[DFT (r2SCAN)] ordered In₀.₂₅Ga₀.₇₅As (P-4m2): minimum optical phonon frequency ω_min at the Γ point (imaginary modes negative) = 55.66 cm⁻¹, average lattice thermal conductivity at 300 K = 22.12 W/m·K, κL perpendicular to c at 300 K = 24.10 W/m·K, lattice thermal conductivity κL along c at 300 K = 18.17 W/m·K, directionally averaged lattice thermal conductivity at 300 K without isotope scattering = 22.38 W/m·K
[SevenNet-0 (machine-learned potential)] Ag₂NaAsSe₄ (I-4) (remark: without LO-TO splitting): highest-frequency Γ mode without LO–TO splitting = 240 cm⁻¹
[TM] Ta₂IrPtCu₂Al₂ (P-4m2): density of states N(E) averaged over approximately EF ± 0.2 eV = 0.399 states/eV per atom
[PET-MAD-S 1.6 (machine-learned potential)] AlSb, ε_biax = -3.6% in the (001) plane (remark: without LO-TO splitting): highest-frequency Γ mode without LO–TO splitting = 321 cm⁻¹ [experimental value: unstrained AlSb (F-43m): highest zone-centre phonon = 319 cm⁻¹ (infrared reststrahlen reflectivity)]
[DD-RSH-CAM] As₂SSe₂ (R-3m): calculated direct gap Eg,dir = 0.741 eV
[DFT (r2SCAN)] Ga₅N₄Sb (Cm): volume per atom = 13.9 Å^3/atom
[SCAN+rVV10] Pd₃Ga₂ (I4/mmm): enthalpy of formation = -0.59 eV atom⁻¹
[DFT-PBEsol] delafossite InCuO2 (R-3m): calculated VBM–CBM gap = 0.36 eV
[DFT (r2SCAN)] ordered RbNa₀.₅Li₀.₅S (P-4m2), in the K₂NaLiS₂ lattice: calculated direct gap Eg,dir = 3.694 eV
[HSE06+D3] ordered AlSCl₀.₅Br₀.₅ (Cm), ε_biax = -1.2% in the (010) plane: calculated direct gap Eg,dir = 4.461 eV, strain energy Es = 0.560 meV per atom, mean in-plane normal stress in the tension-positive convention = -0.235 GPa
[hybrid DFT (HSE06)] AgHg₂AlS₄ (I-42m): enthalpy of formation = -0.57 eV atom⁻¹
[DFT-PBEsol] NaLi₂BiBr₆ (R-3) (remark: without LO-TO splitting): highest-frequency Γ mode without LO–TO splitting = 262 cm⁻¹
[r2SCAN+D3(BJ)] Hf3SSe4Te (P3m1): volume per atom = 25.6 Å^3/atom
[r2SCAN+D3(BJ)-ATM] CaMgO2 (Pmmn), +2.4% biaxial strain in the (001) plane, other dimensions held (remark: without LO-TO splitting): highest-frequency Γ mode without LO–TO splitting = 530 cm⁻¹
[PBEsol+DMFT] SmNi₂P₂ (Fmmm), ε_biax = +3% in the (001) plane: largest screened d-shell local moment in the paramagnetic phase = 0.037 μ_B, largest instantaneous d-shell magnetic moment = 0.974 μ_B, mass enhancement factor = 1.163
[GW (G0W0 from r2SCAN)] Be₂HgSSe₂ (Cmc2₁): calculated direct gap Eg,dir = 3.167 eV